[r2SCAN+rVV10] Cu16Mg7CrSn8Te32 (I222, No. 23): cell volume per atom = 29.4 Å3/atom
[r2SCAN+U+rVV10] Ni2SiO4 (Pnma): cell volume per atom = 10.1 Å3/atom [observed: volume = 10.10 Å³/atom (298 K, diffraction)]